Crystal & Symmetry & Case & Functional & Result & measured \\
\hline
Rb4PbO4 & P-1 & hydrogen interstitial & r²SCAN, against HSE06's band edges & interstitial hydrogen's donor level below the conduction-band bottom 1.44 eV; defect's deepest level, from the nearer band edge 1.44 eV & - \\
K4Y3Cu3S8 & C2/m & - & r²SCAN & formation energy -1.64 eV/atom & - \\
C-face 3C-SiC(111) with 1/3 ML each of CN, F and P under +2.5% strain & - & - & GGA-PBEsol & grafting energy 0.427 eV per site & - \\
BaSrZr2O6 & Fm-3m & - & r²SCAN+rVV10 & density 5.78 g/cm³; energy above competing phases 30 meV/atom; cohesive energy 6.95 eV/atom & - \\
Si: the Si(001) surface with 2 B and 4 H added, structure 3aeaa5 & - & - & PBEsol & energy from the start -3.13 eV & - \\
IrInSn & Fddd & - & r²SCAN & density 11.75 g/cm³; energy above competing phases 76 meV/atom; cohesive energy 4.48 eV/atom; states at Fermi level 0.38 per eV per atom & - \\
ArTl2BaO2 & R-3m & - & HSE & calculated least direct gap 2.91 eV & - \\
fluorite protactinium dioxide & - & (111) surface plane & GGA-PBE & surface energy 0.89 J/m2 & - \\
BiTh2N2 & I4/mmm & (105) surface plane & r²SCAN & surface energy 1.02 J/m2 & - \\
ZnIn2Te4 & I-4 & - & HSE06+D3 & net magnetic moment 0.00 μB/atom & - \\
ScSF & P4/nmm & - & r²SCAN & calculated least direct gap 1.10 eV & - \\
Zr2Ga6H & Amm2 & - & r²SCAN & volume 15.6 Å³/atom & - \\
MgAl2Se2S2 & R-3m & - & r²SCAN & electronic permittivity by r2SCAN 6.08 & - \\
YOBr (yttrium oxybromide) & P4/nmm & - & GLLB-SC & calculated excess of the least direct gap over the band gap in GLLB-SC 0.00 eV & - \\
3R-WSe2 & R3m & - & optB86b-vdW & volume 20.7 Å³/atom & WSe2 (P63/mmc): volume 20.26 Å³/atom (diffraction) \\
alpha-Hg3S2Cl2 & - & - & HSE & calculated least direct gap 3.15 eV & optical gap 3.2 eV \\